Calculated properties

- calcium vanadium oxide (Ca2VO4) (space group Pbam), alternating spin-up and spin-down (010) planes: BLYP net spin moment 0.00 μ_B/atom
- Ba6NiCu (space group P-31c): r²SCAN unit-cell parameter a 7.848 Å, c-axis length 15.08 Å, mass density 3.908 g/cm³, average nearest-neighbor distance 3.132 Å
- Ba2Bi2O5 (space group P21/c), +0.75% uniaxial strain along [010]: r²SCAN conduction-band effective mass 0.57 mₑ
- Pd6SbTe2 (space group I4mm), +1% biaxial strain in the (001) plane: HSE volume 19.2 A^3/atom
- CuAg2Se (space group C2/m): r²SCAN electronic density of states near the Fermi level (within about 0.2 eV) 0.192 states/eV per atom
- Ti-Fe-Rh compound Ti4FeRh (space group P4/mmm): r²SCAN formation energy -0.38 eV atom⁻¹
- lanthanum tantalum oxide (LaTaO4) (space group I41/a): HSE calculated electronic band gap 6.35 eV
- litharge (PbO), [110] axis strained uniaxially by +2%: LDA calculated minimum direct energy gap 2.152 eV [measured: unstrained PbO (P4/nmm): smallest direct gap 2.84 eV (300 K, optical absorption)]
- lead scandium zirconium oxide (PbSc2ZrO6) (space group R32): GGA-PBEsol conduction-band effective mass 0.75 mₑ
- Ti4Mo3 (space group Cm), -1% biaxial strain in the (010) plane: r²SCAN longest Mo–X distance (X = first-shell neighbor) 3.317 Å, out-of-plane strain normal to (010) 0.819 %
- rubidium potassium copper antimonide (Rb2KCu3Sb2) (space group R-3m): GGA-PBEsol harmonic average of the effective mass of holes over crystal directions 0.712 mₑ
- Pt-Ni-Cu-Al compound Pt2Ni3CuAl6 (space group Amm2): rev-vdW-DF2 (remark: doubtful: it includes the strain energy of another functional's geometry) formation energy -0.68 eV atom⁻¹